Computed values

- BaFeRhP2 (barium iron rhodium phosphide) in I-4m2: PET-OMat-S (machine-learned potential) atomic volume 19 Å3/atom
- AlTiSiN in P63mc: MACE-MPA-0 (machine-learned potential) (remark: doubtful: it relaxed to a cell whose proportions differ from the given one's by over 8%) atomic volume 12 Å3/atom
- ordered Ge0.625Si0.375 in Cm, -2% equibiaxial strain in (010): PBEsol atomic volume 21 Å3/atom
- AgAuAl2O4 (silver gold aluminum oxide) in P-3m1, (2+2) SL: SCAN+rVV10 atomic volume 11 Å3/atom
- intermetallic AuPd2 in I4/mmm: PBEsol atomic volume 15 Å3/atom
- ordered ZnSe0.75Te0.25 in I-42m: r2SCAN atomic volume 24 Å3/atom
- NOBrF4 in I4cm, at a pressure of 3 GPa: rVV10 atomic volume 14 Å3/atom
- SrYSi4 (strontium yttrium silicide) in I-4m2: WC atomic volume 21 Å3/atom
- intermetallic Ta7Pt in I4/mmm: EAM (force field) atomic volume 18 Å3/atom
- Pb2Sn2Te2SSe in Cm: PBEsol atomic volume 29 Å3/atom
- Fr2LuAgI2Br4 in I4/mmm: OFR2 atomic volume 36 Å3/atom
- Ca2Si3GeO10 in P-1: r2SCAN+rVV10 atomic volume 10 Å3/atom
- intermetallic AgAuSn4 in P4/mmm: LDA atomic volume 25 Å3/atom
- A15 V3Sb: AM05 atomic volume 14 Å3/atom; vs expt.: volume = 14.71 Å³/atom (diffraction)
- Ba2MgSbO6 in Fm-3m: vdW-DF2 atomic volume 15 Å3/atom
- ordered Cd0.25Zn0.75O in R3m, at a pressure of 3 GPa: HSE06 atomic volume 13 Å3/atom
- AuBiW2O8 (gold bismuth tungsten oxide) in P-1: PBEsol atomic volume 14 Å3/atom
- ZrTiGe (zirconium titanium germanide) in P4/nmm: vdW-DF2 atomic volume 19 Å3/atom
- ordered Sn0.6Si0.4 in R3m: PBEsol atomic volume 28 Å3/atom
- ordered ZnSnP1.5As0.5 in C2: HISS atomic volume 23 Å3/atom
- intermetallic Ca2CuIn in P4/mmm: PBEsol atomic volume 24 Å3/atom
- FrNbN2 in Fd-3m: rMS-RPBEl atomic volume 23 Å3/atom
- Sr4SnSe5 (strontium tin selenide) in R-3m: LDA atomic volume 29 Å3/atom
- CsInCl2 (cesium indium chloride) in C2/c: PET-OMat-S (machine-learned potential) (remark: doubtful: it relaxed to a cell whose proportions differ from the given one's by over 8%) atomic volume 41 Å3/atom
- intermetallic W4Ag in I4/mmm: r2SCAN atomic volume 16 Å3/atom
- intermetallic Ir3Co in Pm-3m: HSE06 (remark: doubtful: a missing or small moment may come from starting with too little spin, or none) atomic volume 13 Å3/atom
- ordered In0.25Ga0.75P in Pmm2: PET-OMat-S (machine-learned potential) atomic volume 22 Å3/atom
- ordered Cd0.8Hg0.2S0.8Te0.2 in Imm2, +2% equibiaxial strain in (001): PBEsol atomic volume 27 Å3/atom
- chalcopyrite AgAlSe2 in I-42d, at 1 GPa: r2SCAN atomic volume 24 Å3/atom; vs expt.: AgAlSe2 (I-42d) at ambient pressure: volume = 23.83 Å³/atom (diffraction)
- Sn2O3 (tin oxide) in P21/c: MACE-MPA-0 (machine-learned potential) atomic volume 15 Å3/atom
- RbLi2Bi in Fm-3m: PBEsol atomic volume 26 Å3/atom
- Zr2TeSe6 in C2/m: r2SCAN atomic volume 28 Å3/atom